Compound; Space group; Case; Method; Remark; Result; experiment
Ni8GeSi7; Pm, monoclinic; ε_biax = +2% in the (100) plane; GFN1-xTB (tight binding); doubtful: it relaxed to a cell whose proportions differ from the given one's by over 8%; "energy relative to the unstrained structure 3.101 meV atom⁻¹; mean in-plane stress σ∥ (positive = tensile) 2.083 GPa"; -
Ga4AlN2Sb3; R3m, rhombohedral; -; DFT-PBEsol; -; ΔEf 0.19 eV/atom; -
La2Pd2GaAs; Imm2, orthorhombic; constrained to the La2Ni2GaAs lattice; optB88-vdW; -; N(E) within ~0.2 eV of EF 0.529 states/eV per atom; -
Cs2Pb2Br3I3; Pmm2, orthorhombic; -; DFT-PBE; -; theoretical bandgap energy 1.67 eV; Cs2Pb2Br3I3 (alloy, Pnma): band gap 2.17 eV (film, 295 K, optical absorption)